DFT results

Within AM05, full-Heusler Ni2MnSn is found to have a mean atomic volume of 13.2 A^3/atom. When it is measured, the volume is 13.85 Å³/atom (diffraction).
Within BEEF-vdW, TeCl4 [C2/c] is found to have a mean atomic volume of 33.3 A^3/atom. As measured, it has a volume of 30.23 Å³/atom (diffraction).
NiNb2O6 [Pbcn] was studied in BLYP, where its mean atomic volume equals 11.8 A^3/atom. In experiments on NiNb2O6 (Pbcn), the volume is 11.16 Å³/atom (diffraction).
KCl was studied in r2SCAN+D4, where its mean atomic volume equals 30.8 A^3/atom. In the lab, it shows a volume of 31.15 Å³/atom (diffraction).
Within r2SCANh, GdFeO3-type YTiO3 is found to have a mean atomic volume of 11.5 A^3/atom. Experiment gives it a volume of 11.55 Å³/atom (293 K, diffraction).
Within GGA-PBE, LaAu2Ge2 [I4/mmm] is found to have a mean atomic volume of 21.4 A^3/atom.
KSb [P21/c] was studied in PBE0, where its mean atomic volume equals 38.7 A^3/atom. Measurements on it find a volume of 37.39 Å³/atom (diffraction).
Within HSEsol, Ag6Mo10O33 [P-1] (remark: it relaxed far from the starting structure) is found to have a mean atomic volume of 13.5 A^3/atom. In experiments on it, the volume is 13.71 Å³/atom (diffraction).
β-AgI was studied in LAK, where its mean atomic volume equals 38.2 A^3/atom. In the lab, it shows a volume of 34.03 Å³/atom (diffraction).
Within optB88-vdW, monazite EuPO4 is found to have a mean atomic volume of 12.1 A^3/atom. As measured, it has a volume of 11.73 Å³/atom (diffraction).
Y5Pb3 [P63/mcm] was studied in revPBE, where its mean atomic volume equals 30.3 A^3/atom.
Within BEEF-vdW, CsCl-type CsI [Pm-3m] is found to have a mean atomic volume of 52.9 A^3/atom. In experiments on it, the volume is 47.62 Å³/atom (diffraction).
alpha-MnMoO4 [C2/m] was studied in r2SCAN+D4, where its mean atomic volume equals 14.0 A^3/atom. In the lab, it shows a volume of 14.23 Å³/atom (diffraction).
rock-salt LiBr [Fm-3m] was studied in rev-vdW-DF2, where its mean atomic volume equals 20.3 A^3/atom. When it is measured, the volume is 20.81 Å³/atom (diffraction).
Within r2SCAN+D3, alpha-KNO3 is found to have a mean atomic volume of 15.1 A^3/atom. Experimentally, it has a volume of 15.96 Å³/atom (298 K, diffraction).
Within SCAN, antifluorite Mg2Si is found to have a mean atomic volume of 21.0 A^3/atom. In the lab, it shows a volume of 21.22 Å³/atom (diffraction).